Comparing methods with experiment: Debye temperature

YFe6Ge6 (Cmcm): measured: 486 K (calorimetric, T³ term of the heat capacity) | calculated: r²SCAN 443 K
Cr2O3 (R-3c): measured: 755.7 K (α-Al2O3 type (trigonal), single crystal, 293 K, from elastic constants, from Hill average moduli, ultrasonic pulse); 600 K (calorimetric) | calculated: r2SCAN+U 748 K
xifengite (Fe5Si3): measured: 418 K; 423 K (calorimetric) | calculated: r²SCAN 514 K
KTaO3 (Pm-3m): measured: 594 K (cubic perovskite, from elastic constants); 311 K (single crystal) | calculated: HSE 625 K; GGA-PBE 590 K; GGA-PBEsol 606.5 K; r²SCAN 621 K; PBE0 625 K
PbF2 (Fm-3m): measured: 225 K (cubic, single crystal) | calculated: DFT-LDA 231 K; MS2 225 K; GGA-PBE 221.9 K; HSE 231 K; PBE0 232 K
cubic InP (F-43m): measured: 321 K (zincblende, 0 K); 420 K (cubic, 300 K); 322 K (referred to 0 K); 425 K (quoted as acoustic-phonon Debye temperature, approximate) | calculated: GGA-PBEsol 294 K; r²SCAN 305.3 K; HSE 310 K; PBE0 311 K; r2SCANh 310 K
Ni2TiAl (Fm-3m): measured: 411 K (calorimetric, low-temperature specific heat) | calculated: GGA-PBEsol 480.6 K; GGA-PBE 461.1 K; r²SCAN 488.1 K; DFT-LDA 485.7 K; PET-OMat-S (machine-learned potential) 446.6 K
Mo5B2P (I4/mcm): measured: 501 K (tetragonal Cr5B3 type, ceramic, calorimetric, heat capacity) | calculated: PET-OMat-S (machine-learned potential) 508.9 K; GGA-PBEsol 550.8 K; r²SCAN 551 K